Simulation summary

With GGA-PBEsol, we obtain for tetragonal CuIn₅ in P4/mmm a density of 7.832 g/cm³, a mean distance to the nearest neighbour of 2.987 Å, a lattice constant a of 3.170 Å, a lattice constant c of 13.45 Å and a mean distance from the Cu site to its 12 nearest neighbours of 2.925 Å. Calculations on cubic Rb₂ZrI₆ in Fm3̄m with GGA-PBEsol yield a volume of 41.6 Å³ per atom. With PET-OMat-S (machine-learned potential), we obtain for tetragonal LiK₂AgO₂ in I4/mmm a lowest optical phonon at the zone centre (negative if imaginary) of 61.36 cm⁻¹. With r2SCAN+SOC, we obtain for tetragonal Cr₃MnAl₂ in P4mm a density of states within about 0.2 eV of the Fermi level of 0.625 states/eV per atom. Calculations on tetragonal Al₂Se₃ in I4₁md with r2SCAN meta-GGA yield a mean electronic relative permittivity of 4.628, a long-wavelength refractive index (mean over directions) of 2.151 and a birefringence (extraordinary less ordinary index) of -0.046. With GGA-PBEsol, we obtain for zircon-type YAsO4 in I41/amd a bulk modulus of 137 GPa. Measurements on it find a bulk modulus of 142 GPa (zircon, powder, 300 K, high-pressure XRD). With DFT-LDA, we obtain for GeBi2Te4 in R-3m a volume of 31.0 Å³ per atom. Measurements on it find a volume of 29.61 Å³/atom (diffraction). Calculations on tetragonal CaLa₂Cu in P4/mmm with mBEEF yield a density of states within about 0.2 eV of the Fermi level of 0.879 states/eV per atom. Calculations on tetragonal BaAg₂Ga₂ in I4/mmm with HSE06 hybrid DFT yield a bulk modulus of 49 GPa. Calculations on trigonal Mg₂SiO₄ in P3̄m1 (-1.2% uniaxial strain along [1-100]) with HSE12 yield a calculated band gap of 7.23 eV. Experimentally, unstrained Mg2SiO4 (forsterite, Pnma) has a band gap of 8.8 eV. Calculations on graphite (C) in P6₃/mmc (+2% uniaxial strain along [1-100], other dimensions held) with GFN1-xTB (tight binding) (remark: without LO-TO splitting) yield a highest zone-center phonon of 1466 cm⁻¹. Measurements on unstrained C (hexagonal graphite, P63/mmc) find a highest zone-centre phonon of 1588 cm⁻¹ (infrared spectroscopy). With PET-MAD-S 1.6+D3(BJ) (machine-learned potential), we obtain for rhombohedral Mg₂Cd₃S₃Se₂ in R3m (-1.5% biaxial strain in the (0001) plane) (remark: without LO-TO splitting) a highest zone-center phonon of 381 cm⁻¹. With GGA-PBEsol, we obtain for orthorhombic K₂CuI in Cmcm a shear modulus (Hill average) of 6.28 GPa, a Young's modulus (Hill average) of 15.43 GPa, a Poisson's ratio (Hill average) of 0.229, a longitudinal speed of sound in a polycrystal of 2.474 km/s, a transverse speed of sound in a polycrystal of 1.466 km/s and an elastic Debye temperature of 143.6 K. With HSE06+D3, we obtain for alpha-KrF2 in I4/mmm (at 4 GPa) a calculated smallest direct gap of 5.355 eV. With r2SCAN meta-GGA, we obtain for tetragonal Zn₄S₃Se in P4̄m2 (at 16 GPa) a change in volume of -14.17 %. With r2SCAN+D3(BJ), we obtain for rhombohedral C₅Sb₄ in R3c a formation energy of 1.41 eV per atom. With r2SCAN meta-GGA, we obtain for rhombohedral Ge₂AlTaO₆ in R3̄m an electron effective mass of 0.58 electron masses. Calculations on Ba2Y2O5 in C2/m with GGA-PBEsol yield an elastic Debye temperature of 356.9 K. Calculations on LaRu2GeSi in I4mm with AM05 yield a volume of 17.8 Å³ per atom. Calculations on rhombohedral Mg₂Zn₅S₇ in R3m with r2SCAN meta-GGA yield a volume of 20.4 Å³ per atom. With GGA-PBEsol, we obtain for rhombohedral Ga₃VO₇ in R3m (-1% biaxial strain in the (11-20) plane) an energy relative to the unstrained cell of 1.588 meV/atom and a mean in-plane stress, positive in tension of -2.124 GPa. Calculations on trigonal PbCd₂SSe₂ in P3m1 with GGA-PBEsol yield a bulk modulus of 68 GPa. Calculations on triclinic H₂InI₂Br₃ in P1 with r2SCAN+D3(BJ) yield a volume of 32.1 Å³ per atom. Calculations on kesterite Li₂CuPS₄ with SCAN+rVV10 yield a volume of 18.2 Å³ per atom.